Computed values

We ran PBEsol+DMFT on a Ni2 Pt1 Rh1(110) slab in P4mm (film 7.5 angstroms in thickness) and found that its largest paramagnetic-state d-shell local moment at long times is 0.505 Bohr magnetons, its instantaneous d-shell moment (maximum over sites) is 1.299 Bohr magnetons and its ratio of the quasiparticle effective mass to the band mass is 1.842. When a neutral molybdenum vacancy defect (site 1 of 2) in Mo2 Nb1 Re1 S8 in Pmm2 (supercell size: 24 atoms) is calculated with rVV10, the near-Fermi-level density of states (DOS, window half-width ≈ 0.4 eV) is 0.640 states/eV per atom. We ran DD-RSH-CAM on Co substituting for Nb in fergusonite YNbO4 in C2/c (1 in 4) (remark: doubtful) and found that its theoretical largest gap near EF is 2.687 eV. Experimentally, undoped YNbO4 (monoclinic fergusonite, C2/c) has a band gap of 4.55 eV (powder, UV-vis diffuse reflectance). When S1 Se1 W1 in Pnnm is calculated with r2SCAN+D3(BJ), the theoretical largest gap near EF is 1.088 eV and the theoretical energy gap between occupied and unoccupied states is 1.088 eV. Measurements on S1 Se1 W1 (P3m1) find an optical gap of 1.84 eV (film, 1 layer, photoluminescence band centre). When Al1 B2 In1 P4 in Pmm2 is calculated with r2SCAN meta-GGA, the theoretical largest gap near EF is 0.674 eV and the theoretical energy gap between occupied and unoccupied states is 0.674 eV. When Ag1 Al5 Ti1 in Cm is calculated with DFT-LDA, the theoretical Eg is 0.00 eV. We ran HSE06 hybrid DFT on a barium-for-cesium substitution in Al2 Cs2 O7 Sb2 in P-3m1 (1 in every 6 substituted) (remark: doubtful: it includes the strain energy of another functional's geometry) and found that its substitutional energy is 0.11 eV. When the (11-20) surface of MgSc4AgZn2 in R-3m (9.6 Å film) is calculated with r2SCAN meta-GGA, the electron work function is 3.87 eV. When an iridium-for-iron substitution (next to 2 Fe and 6 Si) in Fe2 Si1 in P-3m1 (1 in every 24 substituted) is calculated with r2SCAN meta-GGA (remark: doubtful: the cell isn't fully relaxed), the near-Fermi-level density of states (DOS, window half-width ≈ 0.4 eV) is 0.479 states/eV per atom, the spin polarisation in the vicinity of the Fermi level is 5.77 %, the total magnetization of the cell is 29.21 Bohr magnetons and the max. atomic spin moment ms is 2.859 Bohr magnetons. We ran r2SCAN meta-GGA on a Co1 La1 Si3(100) slab in I4mm (film 6.2 angstroms in thickness) and found that its electron work function is 3.92 eV. We ran r2SCAN+rVV10 on Pd substituting for Ir in TiFeIrGa in F-43m (1 in 8) (remark: doubtful: it includes the strain energy of another functional's geometry) and found that its substitutional energy is 0.95 eV. We ran DFT (PBEsol) on the (110) surface of Ti3W2Zn in P4/mmm (4.5 Å film) and found that its near-Fermi-level density of states (DOS, window half-width ≈ 0.2 eV) is 1.417 states/eV per atom. We ran PET-OMat-S (machine-learned potential) on Cl substituting for Sb in AlSb in F-43m (1 in 16) and found that its substitutional energy is 0.55 eV. When a nickel-for-iron substitution in L12 FePd3 (1 in every 8 substituted) is calculated with PET-OMat-S (machine-learned potential), the substitutional energy is 0.47 eV. When Ba5 O14 V5 in P-3m1 is calculated with AM05 (remark: doubtful: it includes the strain energy of another functional's geometry), the heat of formation is -2.80 eV per atom. We ran r2SCAN meta-GGA on Mn substituting for Ru in BaRu4Sb12 in Im-3 (1 in 8) and found that its substitutional energy is 0.03 eV. When a Cu2 La3 Zn7(100) slab in C2/m (film 13.2 angstroms in thickness) is calculated with DFT-LDA, the electron work function is 3.39 eV. We ran vdW-DF3-opt2 on S1 Sn1 Te1 in P42mc and found that its near-Fermi-level density of states (DOS, window half-width ≈ 0.4 eV) is 0.350 states/eV per atom and its mixing energy relative to SnS2 and SnTe2 in the P42/nmc structure is 59.64 meV/atom. We ran optB86b-vdW on Hf3 S3 Se2 Te1 in P3m1 (remark: doubtful) and found that its near-Fermi-level density of states (DOS, window half-width ≈ 0.4 eV) is 0.181 states/eV per atom. We ran r2SCAN meta-GGA on As2 La2 S1 Sc4 in Cm and found that its near-Fermi-level density of states (DOS, window half-width ≈ 0.4 eV) is 0.909 states/eV per atom, its modulus of rigidity (Hill average) is 32.27 GPa, its isotropic Young's modulus in the Voigt–Reuss–Hill (VRH) scheme is 81.52 GPa, its mixing energy relative to Sc6As2S and La6As2S in the C2/m structure is 85.58 meV/atom, its Voigt-Reuss-Hill Poisson ratio ν_VRH is 0.263 and its isotropic aggregate VP is 4.538 km/s. We ran optB88-vdW on a hafnium-for-scandium substitution in Ag1 Sc1 Zn2 in Fm-3m (1 in every 8 substituted) (remark: doubtful: it includes the strain energy of another functional's geometry) and found that its substitutional energy is 0.68 eV. We ran optPBE-vdW on a neutral silicon vacancy defect in Np1 Si2 in C2/c (supercell size: 24 atoms) and found that its near-Fermi-level density of states (DOS, window half-width ≈ 0.4 eV) is 1.871 states/eV per atom, its total magnetization of the cell is 0.075 Bohr magnetons and its max. atomic spin moment ms is 3.526 Bohr magnetons. When a N4 V1 Zr4(101) slab in I4/m (film 7.6 angstroms in thickness) is calculated with r2SCAN+rVV10 (remark: doubtful: it includes the strain energy of another functional's geometry), the E_surf is 2.62 J/m2. When Zn substituting for In (site 4 of 5) in In5AlAs3Sb3 in Pm (1 in 10) is calculated with r2SCAN+rVV10, the theoretical energy gap between occupied and unoccupied states is 0.000 eV.